Calculated properties

Within MACE-MPA-0 (machine-learned potential), Li2TaNbO6 (P4/m) is found to have a shear modulus (Hill average) of 92.70 GPa, a Young's modulus (Hill average) of 227.9 GPa, an elastic constant C11 of 223.2 GPa, an elastic constant C12 of 96.18 GPa, an elastic constant C13 of 57.45 GPa and an elastic constant C33 of 423.1 GPa.

Ge2Sc2S2Te3 (Cm, No. 8) (at 1.5 gigapascals) was studied in WC, where its electron effective mass equals 0.50 electron masses.

Within PBE, InGaAlSb3 (P3m1, No. 156) (+1% isotropic strain within the (0001) plane) is found to have a lattice constant a of 4.548 Å, a lattice constant c of 10.96 Å, a density of 4.879 g/cm³, a mean distance to the nearest neighbour of 2.726 Å, a shortest distance from Al to its first shell of neighbours of 2.701 Å and a longest distance from Al to its first shell of neighbours of 2.753 Å.

Within GW (G0W0@PBEsol), wurtzite cadmium sulfide (P63mc, No. 186) is found to have a calculated smallest direct gap of 1.986 eV. In experiments on it, the band gap is 2.45 eV (298 K).

Within PBEsol, ScTaFe4 (P-6m2, No. 187) (ISPIN = 1) is found to have a density of states within about 0.4 eV of the Fermi level of 1.448 states/eV per atom and an energy relative to the ferromagnetic start of 44.87 meV per Fe atom.

Within PBE, hexagonal lanthanum chloride (P63/m, No. 176) ((0001)-plane biaxial strain: +3.6%, cell clamped out of plane) is found to have a mean distance to the nearest neighbour of 2.964 Å, a shortest distance from Cl to its first shell of neighbours of 2.964 Å and a longest distance from Cl to its first shell of neighbours of 3.610 Å.

Within PBEsol, MgAl2O4 (Imma) is found to have a formation energy of -3.05 eV per atom. In experiments on MgAl2O4 (spinel, Fd-3m), the formation enthalpy is -2288 kJ/mol (298 K).

Within PBE, PdCrO2 (C2/m, No. 12) is found to have a density of states within about 0.4 eV of the Fermi level of 0.322 states/eV per atom and a largest spin moment on one atom of 2.631 μB. Experiment gives PdCrO2 (R-3m) an ordered moment of 2.2 μB (for Cr, at 2 K, by neutron diffraction, on a single crystal).

Within rev-vdW-DF2, ZnGe2O3 (P4/nmm) is found to have a density of 4.829 g/cm³, a mean distance to the nearest neighbour of 2.065 Å, a lattice constant a of 3.761 Å, a lattice constant c of 12.57 Å and a mean distance from the Ge site to its 4 nearest neighbours of 2.114 Å.

Within LDA, Pb5Zr3Ti2O15 (PZT 60/40) (R3m, No. 160) ((0001)-plane biaxial strain: +2.4%, cell clamped out of plane) is found to have a calculated smallest direct gap of 2.559 eV.

NbWSi4 (C2/m, No. 12) (-1% isotropic strain within the (001) plane) was studied in AM05, where its density of states within about 0.2 eV of the Fermi level equals 0.263 states/eV per atom.

GeSiO4 (Cmmm) (+2% biaxial strain in the (001) plane, other dimensions held) was studied in PBEsol, where its static dielectric constant equals 14.4.

Ba2SnPbO6 (Fm-3m, No. 225) ((110)-plane biaxial strain: +1.6%, cell clamped out of plane) was studied in PBEsol, where its energy relative to the unstrained cell equals 6.777 meV/atom and its mean in-plane stress, positive in tension equals 4.644 GPa.

Within PBEsol, Co2Ni6Si3Ge (P3m1, No. 156) (at 10 gigapascals) is found to have a volume of 10.3 Å³ per atom.

ordered Na0.6Li0.4F (I4/mmm, No. 139) was studied in PW91, where its calculated smallest direct gap equals 6.618 eV.

Within MACE-MPA-0 (machine-learned potential), ScInGa2O6 (R3, No. 146) is found to have a formation energy of -2.30 eV per atom.